{"compound": "ReO3-type WO₃", "system": "substitutional rhenium impurity at the tungsten site, 11.1% Re doping", "method": "PBEsol", "remark": "doubtful: the cells may differ in a second way, such as a distortion that only some of them made, so their differences needn't come from the stated change", "calculated largest spacing between adjacent energy levels near the Fermi level [eV]": 0.496, "experiment": "undoped WO3 (phase not stated): band gap = 2.7 eV (indirect, approximate)"}
{"compound": "Cs2TlSb", "space_group": "Imm2", "system": "(100) surface, 9.2 Å film", "method": "TASK", "IP [eV]": 1.37}
{"compound": "CaZr2TeO8", "space_group": "Cmmm", "method": "MACE-MPA-0 (machine-learned potential)", "formation energy from the elements [eV per atom]": -2.69}
{"compound": "SmNi₂B₂C(100)", "space_group": "I4/mmm, tetragonal", "system": "7.2 Å thick layer", "method": "PBEsol", "total magnetic moment per atom [μB/atom]": 0.95}
{"compound": "GaAl₂N₂P", "space_group": "P3m1, trigonal", "system": "substitutional carbon impurity at the nitrogen site (site 1 of 4), 25% C doping", "method": "r²SCAN", "unit cell dimension a [Å]": 3.331, "c-axis lattice parameter [Å]": 16.88, "mean distance between the dopant and its 4 nearest neighbours [Å]": 1.977, "ΔV/V (per-atom volumes) [%]": 0.075}
{"compound": "BaZrO₃", "space_group": "I4/mcm, tetragonal", "system": "substitutional carbon impurity at the oxygen site (6-fold site), 4.17% C doping", "method": "HSE06", "calculated largest spacing between adjacent energy levels near the Fermi level [eV]": 2.220, "calculated E_gap (HOMO-LUMO) [eV]": 2.220, "total spin moment ms of the cell [μB]": 2, "maximum site-projected spin moment [μB]": 0.710, "experiment": "undoped BaZrO3 (Pm-3m): band gap = 5.02 eV (powder, diffuse reflectance)"}
{"compound": "SrAsH(110)", "space_group": "P2₁/m, monoclinic", "system": "9.5 Å thick layer", "method": "HSE06", "z_max − z_min of the slab's atomic positions [Å]": 8.722, "shortest interatomic distance d_min [Å]": 1.540}
{"compound": "Pb2SnS3", "space_group": "Imm2", "system": "(100) surface, 8.3 Å film", "method": "LDA", "conduction band minimum below the vacuum level [eV]": 3.67}
{"compound": "Ca₄LaSe₅", "space_group": "I4/mmm, tetragonal", "method": "HSE06", "D(E) averaged from about 0.2 eV below to about 0.2 eV above EF [states/eV per atom]": 0.133}
{"compound": "Si₆CSn₃Ge₂", "space_group": "C2, monoclinic", "method": "r²SCAN", "formation energy from the elements [eV per atom]": 0.26}
{"compound": "CdGa5Al5O16", "space_group": "Cm", "system": "neutral O vacancy (site 1 of 12), 27-atom cell, from the pure elements", "method": "MACE-MPA-0 (machine-learned potential)", "E_form [eV]": 4.35}
{"compound": "ordered Ge₂.₅Si₁.₅C(010)", "space_group": "Imm2, orthorhombic", "system": "7.3 Å thick layer", "method": "LDA", "D(E) averaged from about 0.2 eV below to about 0.2 eV above EF [states/eV per atom]": 0.208}
{"compound": "M'-GdTaO₄", "system": "substitutional tungsten impurity at the gadolinium site, 1 of 4 replaced", "method": "r²SCAN", "total spin moment ms of the cell [μB]": 24, "maximum site-projected spin moment [μB]": 6.762}
{"compound": "chalcopyrite CuGaS₂", "space_group": "I4̄2d, tetragonal", "method": "PBEsol", "calculated largest spacing between adjacent energy levels near the Fermi level [eV]": 0.812, "calculated E_gap (HOMO-LUMO) [eV]": 0.812, "experiment": "band gap = 2.53 eV"}
{"compound": "LaAgSe2O8", "space_group": "P-3m1", "method": "PBEsol", "mean atomic volume [Å^3/atom]": 16.2}
{"compound": "Ba₄Pt₄In₂SnPbGe₈", "space_group": "I4mm, tetragonal", "method": "rev-vdW-DF2", "D(E) averaged from about 0.4 eV below to about 0.4 eV above EF [states/eV per atom]": 0.363}
{"compound": "chalcopyrite CdGeAs₂", "space_group": "I4̄2d, tetragonal", "system": "substitutional beryllium impurity at the cadmium site, 1 of 8 replaced", "method": "PBEsol", "ΔE_sub [eV]": 0.15}
{"compound": "KBr3", "space_group": "R-3m", "system": "neutral Br vacancy (2-fold site), 32-atom cell", "method": "r2SCAN+D4", "total spin moment ms of the cell [μB]": 0.998, "maximum site-projected spin moment [μB]": 0.298}
{"compound": "PtAu5Ag4", "space_group": "P4/mmm", "system": "(101) surface, 11.3 Å film", "method": "r²SCAN", "mean nearest-neighbor separation [Å]": 2.813, "z_max − z_min of the slab's atomic positions [Å]": 10.64, "shortest interatomic distance d_min [Å]": 2.754}
{"compound": "ordered Cd₀.₇₅Hg₀.₂₅Te", "space_group": "I4̄2m, tetragonal", "system": "substitutional bismuth impurity at the cadmium site (site 2 of 2), 1 of 15 replaced", "method": "PBEsol", "remark": "doubtful", "ΔE_sub [eV]": 1.63}
{"compound": "Sr₂Ag₃AlSn₄", "space_group": "C222, orthorhombic", "system": "substitutional potassium impurity at the strontium site, 1 of 6 replaced", "method": "r²SCAN", "remark": "doubtful: it includes the strain energy of another functional's geometry", "ΔE_sub [eV]": 1.33}
{"compound": "BaCdOS", "space_group": "P6₃mc, hexagonal", "method": "evGW@r2SCAN", "calculated bandgap energy [eV]": 3.40}
{"compound": "InGa₇TeSe₇", "space_group": "P3m1, trigonal", "system": "substitutional chlorine impurity at the selenium site (site 3 of 7), 1 of 21 replaced", "method": "r2SCAN+D3(BJ)", "unit cell dimension a [Å]": 3.839, "c-axis lattice parameter [Å]": 32.44, "mean distance between the dopant and its 3 nearest neighbours [Å]": 2.576, "ΔV/V (per-atom volumes) [%]": 0.224}
{"compound": "orthorhombic LaYO3", "space_group": "Pnma", "system": "Ba substituting for Y, 1 in 8", "method": "DD-PBE0", "calculated largest spacing between adjacent energy levels near the Fermi level [eV]": 3.686, "calculated E_gap (HOMO-LUMO) [eV]": 2.581, "total spin moment ms of the cell [μB]": 1, "maximum site-projected spin moment [μB]": 0.500}
{"compound": "HfZrRe4", "space_group": "P63mc", "method": "r²SCAN", "D(E) averaged from about 0.4 eV below to about 0.4 eV above EF [states/eV per atom]": 0.821, "mixing energy relative to HfRe₂ and ZrRe₂ in the P63/mmc structure [meV per atom]": 0.423}
{"compound": "CaAuIn2", "space_group": "Cmcm", "system": "(010) surface, 10.8 Å film", "method": "vdW-DF-cx", "remark": "doubtful: it includes the strain energy of another functional's geometry", "γ_surf [J/m^2]": 0.88}
{"compound": "NpFe2Si2", "space_group": "I4/mmm", "method": "PBEsol", "mean atomic volume [Å^3/atom]": 14.2}
{"compound": "Mg₃ZnW₄O₁₆", "space_group": "C2, monoclinic", "method": "PBEsol", "conduction-band effective mass [mₑ]": 2.02}
{"compound": "NpIr₂Si₂(100)", "space_group": "P4/nmm, tetragonal", "system": "6.1 Å thick layer", "method": "PBEsol", "remark": "not the ground state", "E_vac − EF [eV]": 4.27}
{"compound": "CdZn₂S₃(101̄0)", "space_group": "P31m, trigonal", "system": "11.7 Å thick layer", "method": "PBEsol", "IP [eV]": 5.98}
{"compound": "Sn₂OF₅", "space_group": "C2/m, monoclinic", "system": "substitutional bromine impurity at the oxygen site, 1 of 4 replaced", "method": "PBEsol", "ΔE_sub [eV]": 3.87}
{"compound": "Rb3K2AgSb2", "space_group": "R-3m", "system": "neutral Sb vacancy, 32-atom cell, from the pure elements", "method": "LDA", "remark": "doubtful", "E_form [eV]": 3.04}